[r2SCAN] MnFe₄Ga in P1̄, no. 2, (12̄2) surface: E_surf = 2.0 J m-2
[r2SCAN] DyPaO4 in Fd-3m: shear elastic modulus = 97 GPa, Young modulus = 251 GPa
[rev-vdW-DF2] Y3C4I2 in Cmc21: ΔEf = -0.7 eV per atom
[r2SCAN] Zr₁₀Rh₉Bi₁₀ in C222, no. 21: shear elastic modulus = 53 GPa, Young modulus = 140 GPa
[r²SCAN+rVV10] MgGaP12ON21 in P21/m: ΔEf = -0.7 eV per atom
[r²SCAN+rVV10] Au2ThBr4Cl2 in P42/mnm: average volume per atom = 31 Å³/atom
[r2SCAN] Co₇Ge₄ in Cmcm, no. 63: maximum magnetic moment on an individual atom = 1.86 Bohr magnetons, Js = 0.73 T, abs((N_↑ − N_↓)/(N_↑ + N_↓)) at EF = 40 %, magnetic energy difference ΔE = E_other − EFM (lowest-energy other order) = 8 meV per magnetic atom
[PBEsol] AlTi₆O₃ in P6₃/mmc, no. 194, (101̄7) surface: E_surf = 2.1 J m-2
[r²SCAN+rVV10] Ba₄Fe₆O₁₂(SeO₄) in I4̄3m, no. 217: K0 = 68 GPa
[r²SCANh] scheelite-type barium tungstate in I4₁/a, no. 88: net magnetic moment μ = 0.0 μ_B/atom
[r2SCAN] Sc₂Ti₂C₃ in C2/m, no. 12: shear elastic modulus = 108 GPa, Young modulus = 261 GPa
[r2SCAN] Sr₃Sn₅ in Cmcm, no. 63: ΔEf = -0.6 eV per atom
[r2SCAN] Cs₈RaTi₂O₉ in P1, no. 1: density ρ = 4.97 g cm⁻³, E_hull (compound itself excluded from the hull) = 44 meV atom⁻¹, cohesive energy of the solid = 4.30 eV per atom
[r²SCAN+rVV10] Ca₅Cu₂Ga₂As₄S₂ in R3̄m, no. 166: K0 = 67 GPa
[r2SCAN] Be2SnSiAs4 in I-4: ΔEf = -0.3 eV per atom
[r²SCAN+rVV10] AgCu4O5 in I4/m: maximum magnetic moment on an individual atom = 0.52 Bohr magnetons, Js = 0.00 T
[r2SCAN] Hf₂AlN MAX phase in P6₃/mmc, no. 194, (101̄1) surface: E_surf = 1.9 J m-2
[r²SCAN+rVV10] Ba7B30 in P4/mmm: ΔEf = -0.5 eV per atom
[HSE06] brookite titanium dioxide in Pbca, no. 61: computed minimum direct band gap = 3.90 eV, density ρ = 4.16 g cm⁻³, E_hull (compound itself excluded from the hull) = 17 meV atom⁻¹; vs lab value: band gap 3.2 eV (brookite, direct), density 4.119 g/cm³ (brookite, 298 K, X-ray diffraction)
[r2SCAN] Zr6Pd16Si7 in Fm-3m, (311) surface: E_surf = 1.9 J m-2
[r2SCAN] In₂Ru₂O₇ in Fd3̄m, no. 227, (110) surface: E_surf = 1.5 J m-2
[r2SCAN] Mg₈NiRh₁₂CuAs₁₂ in Pm3̄m, no. 221: K0 = 126 GPa
[G0W0 with spin-orbit coupling] half-Heusler ScNiSb in F4̄3m, no. 216: computed energy band gap = 0.7 eV; vs lab value: band gap 0.38 eV (Arrhenius fit of resistivity)
[r²SCAN+rVV10] wurtzite GeSi in P63mc, (10-10) surface: E_vac − E_VBM = 4.7 eV